With r2SCAN, we obtain for Sr2CeO4 [Pbam] a depth of the self-trapped hole's level of 0.98 eV and a hole self-trapping energy of 0.41 eV.

With HSE06, we obtain for Zn27O26Se [F-43m] a calculated band gap of 1.90 eV.

With r2SCAN, we obtain for Al7RhW12O48 [P1] a volume of 15.5 Å³ per atom.

Calculations on the (001) surface of UFeIr2 [P4/mmm] with r2SCAN yield a surface energy of 2.37 J/m².

With r2SCAN, we obtain for the (110) surface of Nb48NiSi15 [P1] (no spin) a surface energy of 2.20 J/m².

With PBEsol, we obtain for Sr3AgSn3 [C2/m] a bulk modulus of 41 GPa.

Calculations on NaSrCaSi4O10F [P-1] (site: Sr) with r2SCAN+U ΔSCF, scaled to measurement yield an estimated energy of Ce³⁺'s lowest 4f-5d absorption of 3.74 eV.

With r2SCAN, we obtain for MgGa2SnN4 [I-42m] a formation energy of -0.53 eV per atom.

Calculations on Sr3Sb2O [Cmcm] with r2SCAN+rVV10 yield a shear modulus of 25 GPa and a Young's modulus of 62 GPa.

Calculations on Ca2Al2Ge3 [C2/m] with r2SCAN yield a shear modulus of 34 GPa and a Young's modulus of 84 GPa.

With HSE06, as a correction to r2SCAN+rVV10, we obtain for molybdenum ditelluride (0001) [P63/mmc] an ionisation energy by HSE06 of 4.82 eV and an electron affinity by HSE06 at the most stable face of 3.94 eV. When it is measured, the ionisation energy is 4.9 eV ((0001) face, photoemission). When MoTe2 (P63/mmc) is measured, the electron affinity is 4.14 eV (film, 5.6 nm, UPS valence edge combined with the Tauc gap).

Calculations on O as a dilute alloying solute in Nb10C7 [C2/m] with r2SCAN yield a heat of solution of O on C's site of -3.68 eV, a heat of solution of O on C's site at saturation of 0.48 eV and a change of volume by one atom of O on C's site of -1.5 Å³.

With r2SCAN, we obtain for SnSi2O6 (100) [C2/c] a surface energy of 1.05 J/m².

Calculations on cadmium telluride (110) with band alignment in G0W0 (on r2SCAN's bands) yield an ionisation energy by G0W0 of 6.29 eV and an electron affinity by G0W0 at the most stable face of 4.49 eV. When it is measured, the ionisation energy is 5.78 eV ((110) face, photothreshold). When CdTe (cubic, F-43m) is measured, the electron affinity is 4.28 eV.

Calculations on NaLiTe [P4/nmm] with HSE06 yield a calculated least direct gap of 3.19 eV.

Calculations on MnCr2S4 [C2/m] with r2SCAN+rVV10 yield a formation energy of -1.10 eV per atom.

With r2SCAN, we obtain for Cs2PtAs2 (110) [Cmcm] a surface energy of 0.20 J/m².

Calculations on a neutral Ge vacancy in tetragonal GeS2 [I-42d] with r2SCAN+rVV10 yield a change of the net moment by a vacancy of 0.00 μB.

With HSE06, we obtain for Sr2GdRuO6 [P21/c] a calculated least direct gap of 2.36 eV.

With r2SCAN, we obtain for Co2FeGe [P4/mmm] a bulk modulus of 198 GPa.

With r2SCAN, against HSE06's band edges, we obtain for interstitial H in Ca2ZrO4 [Pbam] a defect's donor level, below the conduction-band bottom of 1.96 eV, a defect's acceptor level, above the valence-band top of 3.51 eV, a defect's deepest level, from the nearer band edge of 1.96 eV and a formation energy of interstitial H⁺ at the valence-band top, from H2 gas of -1.80 eV.

Calculations on HfTaC [I-4m2] (no spin) with r2SCAN yield a volume of 14.9 Å³ per atom.

With r2SCAN, we obtain for ThFe3Al2 [Cmmm] an energy of the cheapest swap of two unlike atoms of 0.25 eV.

With r2SCAN, we obtain for Hf2CuGe4 (101) [Cmcm] a surface energy of 1.52 J/m².

Calculations on KGdS2 [R-3m] with an estimate of Ce³⁺'s light (PBEsol ΔSCF and a learned potential's force constants, scaled to measurement) yield an estimated energy of Ce³⁺'s 5d-4f emission of 2.45 eV.

Calculations on cubic Laves phase ScIr2 with r2SCAN yield a shear modulus of 107 GPa and a Young's modulus of 279 GPa.

With r2SCAN, we obtain for LiScO2 [I41/amd] a formation energy of -3.26 eV per atom.

Calculations on dizirconium carbide (01-13) [P-3m1] with r2SCAN yield a work function of 3.31 eV.

With PBEsol, we obtain for ZrRuSb [F-43m] a density of 8.47 g/cm³, an energy above competing phases of 93 meV/atom and a states at Fermi level of 1.42 per eV per atom.

With r2SCAN, we obtain for CuNi2O4 [P-1] a shear modulus of 50 GPa and a Young's modulus of 135 GPa.

Calculations on Zr2Pd2Au [Cmcm] with r2SCAN yield an elongation of the equilibrium shape of 1.08, a flatness of the equilibrium shape of 1, a share of the equilibrium shape on its main form of face of 22 %, a mean surface energy of the equilibrium shape of 1.688 J/m², a formation energy of a 5 nm particle of -0.467 eV per atom and a sphericity of the equilibrium shape of 0.94.

With r2SCAN, we obtain for Pr5Si3 [I4/mcm] a shear modulus of 32 GPa and a Young's modulus of 81 GPa.